Crystal; Space group; System; Functional; Remark; Result; observed
MgGeSe2; #164; -; optB88-vdW; -; average volume per atom 23 Å3/atom; -
C54 TiSi2; Fddd; -3.6% biaxial strain in the (001) plane, other dimensions held; MACE-MPA-0 (machine-learned potential); -; lowest ω_opt(Γ) (< 0 if imaginary) 197.4 1/cm; -
Zr8In; #139; -; TM; -; average volume per atom 23 Å3/atom; -
K2FCl; R-3m; -; SevenNet-0 (machine-learned potential); -; lowest ω_opt(Γ) (< 0 if imaginary) 90.87 1/cm; -
In2Bi2Se5; #164; (0001)-plane biaxial strain: -4.5%; SevenNet-0+D3(BJ) (machine-learned potential); -; "E_strained − E_unstrained 18.37 meV per atom; mean in-plane stress (negative in compression) -2.453 GPa"; -
ZrRu4Si3; #123; -; DFT (r2SCAN); -; D(E) averaged from about 0.2 eV below to about 0.2 eV above EF 0.200 states/eV per atom; -
MgCdHg2S4; #6; -; DFT (PBEsol); -; average volume per atom 24 Å3/atom; -
MgCdHg2Se4; #121; +1.6% [100] uniaxial strain; DFT (PBEsol); -; average volume per atom 28 Å3/atom; -
magnesium cyanamide (MgCN2); #194; -; PET-OMat-S (machine-learned potential); -; "average κL at 300 K 16.55 W/(m K); lattice thermal conductivity κ⊥ (normal to c) at 300 K 15.60 W/(m K); κph ∥ c at 300 K 18.45 W/(m K); κl,avg (300 K, no isotope scattering) 16.98 W/(m K)"; -
LiCuGa2Se2S2; C2; -; DFT (PBEsol); without LO-TO splitting; top zone-centre optical mode 411 1/cm; -
KSrI3; #63; -; DFT (PBEsol); -; "⟨ε∞⟩ 3.515; mean long-wavelength refractive index 1.875"; -
CdZnTe2; #160; -; evGW0@r²SCAN; -; calculated direct band gap 1.938 eV; -
HfTaGe; #69; -; DFT (PBEsol); -; room-temperature resistivity 30 μΩ cm; -
Cu2NiPt; #123; using the Cu2NiCo cell parameters; hybrid DFT (HSE06); -; magnetization M 0.3 μB/atom; -
CuAu-ordered Ga2AsP; #115; 1/1 superlattice; GFN1-xTB (tight binding); -; average volume per atom 23 Å3/atom; -
SnPbGe3Si3; #6; -; DFT (PBEsol); -; "distance from germanium to the closest atom in its first coordination shell 2.426 Å; distance from germanium to the furthest atom in its first coordination sphere 2.658 Å"; -
YAl2CNO; #166; -; GW (G0W0@r²SCAN); -; calculated direct band gap 2.013 eV; -
Li2O; P42/mnm; -; r²SCAN+rVV10; -; average volume per atom 9 Å3/atom; Li2O (Fm-3m): volume = 8.23 Å³/atom (diffraction)
VGeO4; #82; -1% [001] uniaxial strain; DFT (r2SCAN); -; average volume per atom 18 Å3/atom; -
KVI3; P63/mmc; -; DFT (PBEsol); "not the ground state; doubtful: the gap is so narrow that the bands may be inverted"; average electron effective mass 0.72 mₑ; -
CoPdAgIn; Pmmm; -; hybrid DFT (HSE06); without LO-TO splitting; top zone-centre optical mode 188 1/cm; -
CsCl-type CsI; Pm-3m; at 0.5 GPa; DFT (r2SCAN); -; "isotropic Poisson ratio (VRH) 0.253; longitudinal sound speed in the polycrystalline material 2.407 km/s; transverse sound velocity vt of the polycrystalline aggregate 1.383 km/s; Debye temperature ΘD from the average sound velocity 126.5 K"; "CsI (CsCl structure, Pm-3m) at ambient pressure: transverse speed of sound = 1.267 km/s (polycrystal, derived from elastic constants and density, VRH average); CsI (CsCl type, Pm-3m) at ambient pressure: longitudinal speed of sound = 2.225 km/s (286 K, Hill average from single-crystal constants, ultrasonic pulse); CsI (Pm-3m) at ambient pressure: Debye temperature = 100 K; CsI (cubic, Pm-3m) at ambient pressure: Poisson's ratio = 0.27 (293 K, polycrystalline average calculated from single-crystal elastic data)"
MgSc2GeO6; #164; (0001)-plane biaxial strain: -1.6%; hybrid DFT (HSE06); -; calculated E_gap 1.2 eV; -
In3BN4; #215; at 3 gigapascals; DFT (r2SCAN); -; average volume per atom 12 Å3/atom; -